Computed values

- C5FeO5 (space group C2/c): rVV10 atomic volume 15 Å3/atom [measured: volume 16.01 Å³/atom (diffraction)]
- Sr2CuWO6 (space group I4/m): MACE-MPA-0 (machine-learned potential) atomic volume 13 Å3/atom [measured: volume 12.40 Å³/atom (diffraction)]
- Cd2HgS3 (space group Imm2): DFT (r2SCAN) atomic volume 26 Å3/atom
- C16H4Cl4N4 (space group P-1), at 4 GPa: HSE06+D3 atomic volume 11 Å3/atom [measured: C16H4Cl4N4 (P-1) at ambient pressure: volume 12.89 Å³/atom (296 K, diffraction)]
- Ag2SnSbS4 (space group P2/m): PET-OMat-S (machine-learned potential) atomic volume 21 Å3/atom
- Zr2Si (space group I4/mcm): rMS-RPBEl atomic volume 19 Å3/atom [measured: volume 19.39 Å³/atom (diffraction)]
- AgNCO (space group P21/m), under 1.5 GPa pressure: rev-vdW-DF2 atomic volume 14 Å3/atom [measured: AgNCO (P21/m) at ambient pressure: volume 14.89 Å³/atom (diffraction)]
- Sc5Bi4Te (space group Immm): PET-MAD-S 1.6 (machine-learned potential) atomic volume 27 Å3/atom